According to r2SCAN+rVV10, ZrIr2SSe5 (No. 8) (at 3 GPa) has a lowest Γ-point phonon frequency excluding acoustic modes (imaginary reported as negative) of 73.70 cm⁻¹.
At the r2SCAN+D3(BJ) level, Pd5SnSe2 (No. 139) (-1.5% (001) biaxial strain) shows a lattice parameter along the a axis of 3.920 Å, a c of 18.35 Å, a calculated density of 9.526 g/cm³, a mean NN distance of 2.563 Å, a minimum first-shell distance around Pd of 2.494 Å and a largest Pd–ligand distance in the first coordination shell of 2.816 Å.
According to r2SCAN, Rb2H2Te (No. 15) has an average volume per atom of 31.2 Å³ per atom.
At the r2SCAN+D3(BJ) level, ordered MoS0.5SeTe0.5 (No. 160) ((0001)-plane biaxial strain: +2.4%, cell clamped out of plane) (remark: doubtful: the gap is so narrow that the bands may be crossed or inverted) shows a calculated bandgap of 0.13 eV.
According to WC, Sr3Al2S6 (No. 139) (remark: doubtful: it includes the strain energy of another functional's geometry) has a formation energy from the elements of -1.65 eV/atom.
At the HSE06 level, Ba3SrTa2O9 (No. 164) shows a calculated min. direct gap of 5.028 eV.
According to PET-OMat-S (machine-learned potential), ordered Rb0.5Na0.5MgBi (No. 99) has a lowest Γ-point phonon frequency excluding acoustic modes (imaginary reported as negative) of 46.63 cm⁻¹, a mean κ_lat (T = 300 K) of 1.087 W m⁻¹ K⁻¹, a basal-plane (⊥ c) lattice thermal conductivity at T = 300 K of 1.474 W m⁻¹ K⁻¹, a c-axis lattice thermal conductivity at 300 K of 0.311 W m⁻¹ K⁻¹ and a mean κ_lat of the monoisotopic crystal at T = 300 K of 1.092 W m⁻¹ K⁻¹.
According to PBEsol, AlBN2 (R3m) (-0.75% uniaxial strain along [0001]) has a lowest Γ-point phonon frequency excluding acoustic modes (imaginary reported as negative) of 152.3 cm⁻¹, a mean κ_lat (T = 300 K) of 43.44 W m⁻¹ K⁻¹, a basal-plane (⊥ c) lattice thermal conductivity at T = 300 K of 47.34 W m⁻¹ K⁻¹ and a mean κ_lat of the monoisotopic crystal at T = 300 K of 44.15 W m⁻¹ K⁻¹.
At the rVV10+SOC level, Ti2Si3C5 (No. 44) (remark: doubtful: it includes the strain energy of another functional's geometry) shows a formation energy from the elements of -0.16 eV/atom.
According to PBEsol, TlCu3O2 (No. 3) (at 20 GPa) has a lowest Γ-point phonon frequency excluding acoustic modes (imaginary reported as negative) of 15.56 cm⁻¹.
According to r2SCAN, Ca2CdZn3Te6 (P3m1) has a formation energy from the elements of -0.86 eV/atom.
According to PET-OMAD-S (machine-learned potential), V2MoSi (No. 131) has an elastic tensor component C44 of 106.4 GPa, a Voigt-Reuss-Hill Poisson ratio ν_VRH of 0.258, a polycrystalline longitudinal sound velocity of 7.216 km/s, a v_t (polycrystal) of 4.119 km/s and an elastic-constant Debye temperature T_D of 577.0 K.
According to HSE06, Sc3YAlN5 (I4mm) has a formation energy from the elements of -1.75 eV/atom.
At the r2SCANh level, ilmenite-type ZnGeO3 (No. 148) shows a calculated bandgap of 4.08 eV.
At the PBEsol level, rutile SnO2 (-0.75% (100) biaxial strain) shows a total energy per atom referenced to zero strain of 1.202 meV per atom and a mean in-plane stress σ_∥ (positive = tensile) of -1.926 GPa.
According to r2SCAN+D3(BJ), ScMo5 (C2/m) (at 6 GPa) has an electronic DOS in a window of about ±0.2 eV centered on the Fermi energy of 0.624 states/eV per atom.
At the BEEF-vdW level, ordered MoS1.25Se0.75 (No. 6) (remark: doubtful: it relaxed to a cell whose proportions differ from the given one's by over 8%) shows a formation energy from the elements of -0.68 eV/atom.
According to r2SCAN, Nb2RuCu (No. 225) has a calculated density of 9.377 g/cm³, a mean NN distance of 2.721 Å, a lattice parameter along the a axis of 6.285 Å and a mean Nb-site bond distance (CN = 8) of 2.721 Å.
At the r2SCAN level, Ag3C3N3Te2S (No. 8) shows a formation energy from the elements of 0.31 eV/atom.
At the AM05 level, Zn6S5O (Pm) shows an average volume per atom of 17.8 Å³ per atom.
At the optB88-vdW level, ordered W0.5Mo0.5S0.5Se1.5 (No. 156) (remark: doubtful: it includes the strain energy of another functional's geometry) shows a formation energy from the elements of -0.69 eV/atom.
According to PET-OMAD-S (machine-learned potential), SbAsBi6 (R3m) has a lowest Γ-point phonon frequency excluding acoustic modes (imaginary reported as negative) of 27.23 cm⁻¹.
According to LDA, CsKPdGe2 (No. 187) (+2% (10-10) biaxial strain) has an average volume per atom of 39.5 Å³ per atom.
According to TASK, MgSbSe2Br (No. 12) (remark: doubtful) has an average electron effective mass of 0.41 m_0.
According to PBEsol, SrCa2NSb (No. 123) has a B_0 of 58 GPa.
According to OFR2, WPt (No. 38) has a formation energy from the elements of -0.19 eV/atom.
At the AK13 level, Ba2FeTaO6 (No. 225) (remark: not the ground state) shows a largest single-site spin moment (m_max) of 4.128 Bohr magnetons.
At the LDA level, Ba2HfO4 (No. 139) shows a calculated min. direct gap of 3.488 eV.
According to GW (G₀W₀@r2SCAN), 3R-AgInO2 (-2.4% [1-100] uniaxial strain) has a calculated min. direct gap of 2.474 eV. Measurements on unstrained AgInO2 (3-layer polytype, R-3m) find a smallest direct gap of 3.0 eV (powder, diffuse reflectance).
At the MACE-MPA-0 (machine-learned potential) level, W2RuPt (No. 47) shows a polycrystalline shear modulus in the Voigt-Reuss-Hill approximation of 152.5 GPa, an E_Hill of 392.4 GPa, a Voigt-Reuss-Hill Poisson ratio ν_VRH of 0.286, a polycrystalline longitudinal sound velocity of 5.327 km/s, a v_t (polycrystal) of 2.915 km/s and an elastic-constant Debye temperature T_D of 389.4 K.
According to r2SCAN, Mo2N (P-31m) (on the lattice of Ta2N) has an electronic DOS in a window of about ±0.2 eV centered on the Fermi energy of 0.647 states/eV per atom.
According to r2SCAN+D4, ordered SiSe0.5S1.5 (No. 164) has an average electron effective mass of 0.39 m_0.